DFT results

Hf3TaTi2N6 in C2/m by LAK (remark: doubtful: it includes the strain energy of another functional's geometry) => ΔH$_{f}$ -1.65 eV per atom
Na4BN2Cl in P4/mmm by DFT (PBE) => ΔH$_{f}$ -0.68 eV per atom
beta-tridymite SiO2 in P63/mmc, -1.6% biaxial strain in the (10-10) plane by BKS (force field) => volume 16.7 Å³/atom; vs measured: unstrained SiO2 (P63/mmc): volume 15.23 Å³/atom (diffraction)
tetragonal Au$_{2}$LuB$_{2}$C in I4/mmm by PW91 => volume 13.9 Å³/atom
orthorhombic Ti$_{2}$LaKO$_{6}$ in Pmm2 by DFT (PBE) => ρ 4.975 g/cm³, average distance from each atom to its closest neighbor 2.066 Å, cell length a 3.926 Å, b 7.856 Å, c-axis lattice parameter 4.001 Å, average nearest-neighbor distance at the 6-coordinate Ti site 1.987 Å
LaMn2Ni3 in P6/mmm by WC => calculated energy gap 0.00 eV
tetragonal Ti$_{3}$SnSe$_{8}$ in P$\bar{4}$ by DFT (PBEsol) => volume 27.4 Å³/atom
Tl2Al2SO3 in R-3m by r2SCAN meta-GGA => calculated energy gap 1.92 eV